First-principles data

formula	symmetry	functional	result	measured
RbMg4Bi2Sb	P4/mmm	r2SCAN+rVV10 shifted to the HSE06 gap	theoretical onset–gap separation (E_onset − E_gap) 0.22 eV; photon energy at which the direct absorption coefficient reaches 10 μm⁻¹ 2.41 eV; α at 589 nm (direct transitions only) 3.9 per μm; η_max of an ideal 0.5 μm thick solar cell (direct transitions only) 25.1 %	-
La₂MgIr₃Sn₄	#115	r²SCAN	real part of the dielectric function at 633 nm 0.05; imaginary part of the dielectric function at 633 nm 12	-
YPd₁₄Sn	#123	r²SCAN	bare conduction-electron plasma energy Ep 3.70 eV; minimum Drude plasma frequency over polarization directions 3.25 eV; plasmonic figure of merit −ε′/ε″ at 633 nm 0.50; total solar absorptance of an opaque surface 34 %; daylight transmittance of a 10 nm film 26 %; hyperbolic window width 0.00 eV	-
LiTlMoBr₆	#147	r2SCAN+U+rVV10 shifted to the HSE06 gap	refractive index at 589 nm (E ⊥ c) 2.41; RI at 589 nm (along c) 2.06	-
K₃AcSc₂Te₆	#12	r2SCAN+rVV10	occupation n_3p per K atom 6.0; DOS-weighted average of E − E_VBM over occupied K 3p states -13.86 eV; occupation n_3d per Sc atom 1.6; DOS-weighted average of E − E_VBM over occupied Sc 3d states -1.75 eV; occupation n_6d per Ac atom 1.9; occupation n_5f per Ac atom 0.5	-
La₅Pd₂Ge₂	#64	r²SCAN	5d-projected local density of states at the Fermi level per eV per lanthanum atom 1.02; 4f-projected local density of states at the Fermi level per eV per lanthanum atom 0.10; 4d-projected local density of states at the Fermi level per eV per palladium atom 0.13; 4s-projected local density of states at the Fermi level per eV per germanium atom 0.038; 4p-projected local density of states at the Fermi level per eV per germanium atom 0.34	-
Ti₄NiSi₄	#62	r²SCAN	mean Bader atomic volume of titanium 10.3 Å^3; mean Bader atomic volume of nickel 12.6 Å^3; mean Bader atomic volume of silicon 17.9 Å^3	-
Sc₆NS₂	#14	r²SCAN	bare conduction-electron plasma energy Ep 1.87 eV; minimum Drude plasma frequency over polarization directions 1.41 eV; energy of the lowest-lying plasmon 12.67 eV; plasmonic figure of merit −ε′/ε″ at 633 nm 0.06; total solar absorptance of an opaque surface 52 %; daylight transmittance of a 10 nm film 39 %	-
MgZrAs₂	#166	r²SCAN	magnitude of e²qQ/h at the Zr site 6.30 MHz; highest nuclear quadrupole resonance frequency of zirconium 1.89 MHz; As-site Vzz -0.73 ×10²¹ V/m²; ηQ(As) 0.00; magnitude of e²qQ/h at the As site 5.49 MHz; highest nuclear quadrupole resonance frequency of arsenic 2.75 MHz	-
Y2BiS	R-3m	r2SCAN+rVV10	elastic constant C11 131 GPa; elastic constant C12 35.8 GPa; elastic constant C13 57.8 GPa; elastic constant C33 124 GPa; elastic constant C44 65.7 GPa; elastic constant C14 21.2 GPa	-
Cs3HClF	P21/m	HSE06	theoretical smallest direct gap 4.35 eV; theoretical electronic band gap Eg with SOC included 4.27 eV	-
TiZn₄	#74	r²SCAN	theoretical electronic band gap 0.0 eV	-
Na₂SrAg₂Sb₂	#166	r2SCAN+rVV10	mean Bader atomic volume of sodium 10.4 Å^3; mean Bader atomic volume of strontium 20.3 Å^3; mean Bader atomic volume of silver 28.6 Å^3; mean Bader atomic volume of antimony 42.3 Å^3	-
CsLaSn₂Br₈	#2	r2SCAN+rVV10	energy above the hull (EAH) 99 meV per atom; cohesive energy 3.44 eV atom⁻¹; density ρ 4.22 g/cm³; ΔEf with SOC -1.448 eV atom⁻¹	-
Ca3Pt4Sn4	I-43m	r²SCAN	400–700 nm absorption cross section per volume of a sphere in water in the small-particle limit 19 μm²/μm³; 700–1350 nm absorption cross section per volume of a sphere in water in the small-particle limit 5.7 μm²/μm³	-
RbSbS3	P21	r2SCAN+rVV10	ΔEf -0.7 eV atom⁻¹	-
Li2Sn	Cmcm	r²SCAN	spectral position of the reflectivity minimum 430 nm; R_min at the reflectivity dip 55 %	-
CsRbGeOS₂	#12	r2SCAN+rVV10	shortest Ge–O bond length 1.84 Å; shortest Ge–S bond length 2.15 Å; shortest Rb–S bond length 3.24 Å; shortest Cs–O bond length 3.25 Å	-
alphaII-VO(PO₄)	-	r2SCAN+rVV10	CBM effective mass 3.10 m_0	-
Sr₂YCu₂AlO₇	#46	r2SCAN+U	mean Bader atomic volume of strontium 16.4 Å^3; mean Bader atomic volume of yttrium 11.9 Å^3; mean Bader atomic volume of copper 9.7 Å^3; mean Bader atomic volume of aluminum 3.7 Å^3; mean Bader atomic volume of oxygen 14.0 Å^3	-
antiferroelectric NaCN	Pmmn	r²SCAN	occupation n_2p per C atom 2.5; DOS-weighted average of E − E_VBM over occupied C 2p states -1.49 eV; occupation n_2p per N atom 3.7; DOS-weighted average of E − E_VBM over occupied N 2p states -2.14 eV	-
ZnInF₅·7H₂O	#2	r2SCAN + SOC	valence-band spin splitting 0.00 meV; valence-band spin-splitting strength αv 0.00 eV Å; conduction-band spin splitting 0.00 meV; CB spin-splitting coefficient α 0.00 eV Å	-
YSc5N6	C2/m	GW (G0W0@r2SCAN)	theoretical smallest direct gap 1.97 eV; Z(VBM) 0.75; CBM quasiparticle weight Z 0.78; theoretical electronic band gap Eg with SOC included 1.13 eV; theoretical lowest direct bandgap including spin-orbit interaction 1.96 eV	-
Ag₂MnSe₃	#15	r²SCAN	DOS at the Fermi level 0.37 per eV per atom	-
BaY₂MnS₅	#140	r2SCAN shifted to the HSE06 gap	n(0) 2.55; high-frequency dielectric constant 6.52; refractive index n (λ = 589 nm) 2.76; birefringence in the long-wavelength limit 0.040; birefringence at 589 nm 0.060; photon energy at which the direct absorption coefficient reaches 1 μm⁻¹ 2.50 eV	-
KSrMnO₄	#19	r2SCAN+U	shortest Mn–O bond length 1.68 Å; shortest Sr–O bond length 2.52 Å; shortest K–O bond length 2.61 Å	-
FrEuCl₃	#140	HSE06	theoretical smallest direct gap 2.93 eV; theoretical electronic band gap Eg with SOC included 2.63 eV	-
ZrGaH	#62	r²SCAN	interband ε2 averaged over 800–2500 nm 38	-
Cs₃Pr₂NdSe₆	#12	r2SCAN+rVV10	shortest Nd–Se bond length 2.98 Å; shortest Pr–Se bond length 3.00 Å; shortest Cs–Se bond length 3.59 Å	-
VS₃	#11	r2SCAN+rVV10	mean Bader atomic volume of vanadium 8.4 Å^3; mean Bader atomic volume of sulfur 20.0 Å^3	-
Cu₃(PO₄)₂	#146	r2SCAN+U	maximum integrated spin magnetization within an atomic sphere 0.72 μB	Cu3(PO4)2 (P-1): ordered moment 0.68 μB (for Cu)
Er₂RuIn	#123	r²SCAN	magnitude of e²qQ/h at the In site 47.6 MHz; highest nuclear quadrupole resonance frequency of indium 7.93 MHz	-